First-principles data

compound	symmetry	system	method	remark	result	experiment
InAu2Sb	P1	-	PBEsol	-	D(E) averaged from about 0.4 eV below to about 0.4 eV above EF 0.388 states/eV per atom	-
tetragonal AuCaZn3	#107	-	optB86b-vdW	-	D(E) averaged from about 0.2 eV below to about 0.2 eV above EF 0.460 states/eV per atom	-
tetragonal Na3Se4Ta	#121	-	MACE-MPA-0 (machine-learned potential)	without LO-TO splitting	top zone-centre optical mode 261 cm⁻¹	-
stannite copper cadmium tin sulphide	#121	at 1.5 GPa	PBEsol	-	calculated Eg 0.0 eV	Cu2CdSnS4 (tetragonal, I-42m) at ambient pressure: band gap 1.4 eV
tetragonal Au2Y3Zn	#123	-	AM05	-	V/N 22 Å3/atom	-
tetragonal BaGeMn	#129	at 1 GPa	PBEsol	without LO-TO splitting	top zone-centre optical mode 280 cm⁻¹	-
trigonal ordered CdBeS0.5Se1.5	#156	-	r²SCAN	-	unit-cell parameter a 3.908 Å; lattice parameter c 13.26 Å; calculated density 4.847 g/cm³; average nearest-neighbor distance ⟨dNN⟩ 2.328 Å	-
Cu2InGaS4	I-4	+1.5% uniaxial strain along [110]	LDA	-	calculated Eg 0.3 eV	-
tetragonal CuGdGe2Mn	#119	-3.6% biaxial strain in the (100) plane	SevenNet-l3i5 (machine-learned potential)	without LO-TO splitting	top zone-centre optical mode 237 cm⁻¹	-
rhombohedral ordered Mg0.8Zn0.2S	#160	-	r²SCAN+D4	doubtful: it includes the strain energy of another functional's geometry	E_form -1.6 eV atom⁻¹	-
Al2Ga2SnAs2Se	C2	-	TM	-	calculated Eg 0.9 eV	-
trigonal PbSe3Sr2	#164	-	vdW-DF-cx	-	V/N 30 Å3/atom	-
tetragonal NiPt2W	#139	-	SevenNet-l3i5 (machine-learned potential)	-	C44 117.6 GPa; Poisson's ratio from the Hill-averaged bulk and shear moduli 0.353; longitudinal sound velocity vl (polycrystalline) 4.616 km/s; isotropic aggregate VS 2.198 km/s; elastic-constant Debye temperature TD 301.4 K	-
rhombohedral Ca3S8SnSr3	#166	-1.5% uniaxial strain along [11-20]	PBEsol	-	lowest optical phonon frequency at Γ (imaginary shown as negative) 69.66 cm⁻¹	-
tetragonal RhTa5	#123	-	PET-OMat-S (machine-learned potential)	-	C44 67.42 GPa; Poisson's ratio from the Hill-averaged bulk and shear moduli 0.376; longitudinal sound velocity vl (polycrystalline) 4.130 km/s; isotropic aggregate VS 1.840 km/s; elastic-constant Debye temperature TD 237.9 K	-
trigonal Au3O4P	#164	-	r²SCAN+D3(BJ)	-	V/N 14 Å3/atom	-
tetragonal HfPb2Se4	#139	-	r²SCAN+SOC	-	calculated minimum direct energy gap 0.674 eV	-
trigonal Cu8NiRu3	#164	on the lattice of Co3NiCu8	r²SCAN	-	calculated Eg 0.0 eV	-
Hf3ZrN	Pm-3m	-	vdW-DF3-opt1	-	V/N 18 Å3/atom	-
Na2ScSbS4	P2/m	on the lattice of Na2ScSbSe4	r²SCAN	without LO-TO splitting	top zone-centre optical mode 268 cm⁻¹	-
rhombohedral ordered Hg0.25Cd0.75S0.75Se0.25	#160	-	BEEF-vdW	-	calculated minimum direct energy gap 0.270 eV	-
orthorhombic Au5Ni	#65	-	EAM (force field)	-	lowest optical phonon frequency at Γ (imaginary shown as negative) 69.45 cm⁻¹	-
Ta4W2Ru3	P-3m1	-	PBEsol	-	K0 269 GPa	-
TaRu2	I4/mmm	-	PBEsol	-	D(E) averaged from about 0.2 eV below to about 0.2 eV above EF 0.857 states/eV per atom; Fermi velocity averaged over the Fermi surface 4.022 10⁵ m/s; orientationally averaged unscreened plasma frequency 5.651 eV; unscreened plasma energy in the basal plane 6.458 eV; unscreened plasma frequency along c 3.518 eV; mean ρ0 × λ over crystal directions 8.283 10⁻¹⁶ Ω m²	-
orthorhombic Mn2S4Sn	#65	+2.25% shear strain between [010] and [100]	r²SCAN	-	total magnetic moment per atom 0.0 μB per atom	-
trigonal LiNaO2Zn	#156	-	PBEsol	without LO-TO splitting	top zone-centre optical mode 536 cm⁻¹	-
rhombohedral Al3AsGaN3	#160	-	LAK	-	E_form -0.8 eV atom⁻¹	-
orthorhombic ordered Hf0.5Zr0.25Ti0.25O2	#35	+2.4% biaxial strain in the (001) plane	r²SCAN	-	lowest optical phonon frequency at Γ (imaginary shown as negative) 43.14 cm⁻¹; one-third of the trace of the high-frequency dielectric tensor 4.980; n∞ (orientational average) 2.232	-
scheelite-type yttrium vanadate	-	-	PBE0-1/3+SOC	-	calculated Eg 6.2 eV	YVO4 (zircon, I41/amd): band gap 3.8 eV (single crystal, optical absorption and reflectance)
hexagonal FePV	#194	-	HSE12	-	calculated Eg 0.0 eV	-
HfTiO4	P2/c	-	DD-r²SCANH	-	calculated minimum direct energy gap 5.226 eV	-
orthorhombic AgRh3	#65	-	r²SCAN+D3(BJ)	-	D(E) averaged from about 0.2 eV below to about 0.2 eV above EF 1.573 states/eV per atom; Fermi velocity averaged over the Fermi surface 3.250 10⁵ m/s	-